Computed values

## NaO2 in #15
HSE06+D3 results
net magnetization: 0.0 μB per atom

## WO3 in #184, element: H
the filling of voids (r²SCAN) results
number of H atoms inserted per formula unit: 0.17

## Bi2HfO4S in #14
r²SCAN+rVV10 results
average volume per atom: 15 Å³ per atom

## Sr2PbZrO6 in P21/c
r²SCAN's harmonic phonons results
band-gap ZPR (fixed lattice, r2SCAN phonons): -416 meV
ΔE_g(300 K) at fixed lattice parameters with r2SCAN phonons: -518 meV

## Mo3Te2Se4 in #15, temperature: 900, bands: hse06, carriers: electrons, doping: 19
strained cells' stresses (r²SCAN+rVV10) results
longitudinal elastic modulus (AMSET input): 85 GPa

## Cu2ZnGeTeS3 in #8
hybrid DFT (HSE06) results
average volume per atom: 21 Å³ per atom

## RbHf6(CN2)2F21 in #12
r²SCANh results
theoretical smallest direct gap: 4.74 eV
theoretical band gap with SOC: 4.69 eV
mass per unit volume: 4.94 g/cm³
energy relative to competing phases: 44 meV atom⁻¹

## PbYBiZrO6 in #146
r²SCAN+rVV10 results
mass per unit volume: 7.68 g/cm³
energy relative to competing phases: 65 meV atom⁻¹
E_coh: 5.95 eV atom⁻¹

## MgBe2Se3 in #9, temperature: 300, grain: 20
r²SCAN+rVV10 results
largest principal value of the r2SCAN BTE lattice thermal conductivity tensor at 300 K: 19.82 W/(m·K)
direction-averaged phonon thermal conductivity of the isotopically pure crystal at 300 K from the Boltzmann transport equation with r2SCAN: 21.51 W/(m·K)
four-phonon scattering fraction for heat-carrying modes at 300 K from the Boltzmann transport equation with r2SCAN: 7.0 %
cutoff MFP giving half of the total lattice thermal conductivity at 300 K by the BTE with the r2SCAN meta-GGA: 149.5 nm
lattice thermal conductivity along the a axis at 300 K from the Boltzmann transport equation with r2SCAN: 19.81 W/(m·K)
lattice thermal conductivity along the b axis at 300 K (BTE, r2SCAN): 18.93 W/(m·K)

## ZnBeO2 in #122, temperature: 300
Boltzmann equation in r²SCAN results
BTE-calculated mean phonon thermal conductivity κ_ph at 300 K using the r²SCAN functional: 26.73 W/(m·K)
lattice contribution to the thermal conductivity along the least conducting axis at 300 K, calculated by solving the BTE with the r²SCAN functional: 23.44 W/(m·K)
max-to-min anisotropy ratio of the phonon thermal conductivity at 300 K from r²SCAN BTE calculations: 1.21
mean relative spectral width of the phonon modes at 300 K from Boltzmann transport theory at the r²SCAN level: 0.90 %
Wigner coherence term as a fraction of the total lattice thermal conductivity at 300 K (r2SCAN, Boltzmann transport): 1.13 %

## V2GaB in #194
DFT-PBEsol results
formation energy: -0.4 eV atom⁻¹

## Ca6PdSi2 in #189
r²SCAN+rVV10 results
average volume per atom: 27 Å³ per atom

## Sc6GeSe5 in #12
DFT (r2SCAN) results
mass per unit volume: 4.96 g/cm³
energy relative to competing phases: 0 meV atom⁻¹
E_coh: 5.11 eV atom⁻¹
density of states at the Fermi energy: 0.51 per eV per atom

## MnAlGe in #44
hybrid DFT (HSE06) results
theoretical energy gap: 0.0 eV
measured: MnAlGe (P4/nmm): band gap 0 eV (metallic, no gap)

## FeNbO4 in #59
r²SCAN+U results
remark: without LO-TO splitting
top zone-centre optical mode: 826 cm-1
measured: FeNbO4 (monoclinic, ordered wolframite type, P2/c): highest zone-centre phonon 818 cm⁻¹ (powder, Raman)

## Ba2SrNi3O9 in #167, temperature: 600, bands: hse06, carriers: electrons, doping: 19
AMSET without the carriers' screening of phonons (r²SCAN's bands fitted to HSE06's, with spin-orbit coupling) results
S (AMSET, n_e = 10¹⁹ cm⁻³, T = 600 K): -562 μV K⁻¹
n-type PF_max at 600 K calculated with AMSET: 2.8 μW/(cm K²)
n-type PF_max at 600 K (AMSET, best axis): 3.9 μW/(cm K²)
AMSET n-type PF_best/PF_worst at 600 K and the optimal doping for the best axis: 6.6
peak n-type ZT at 600 K with an assumed lattice thermal conductivity: 0.16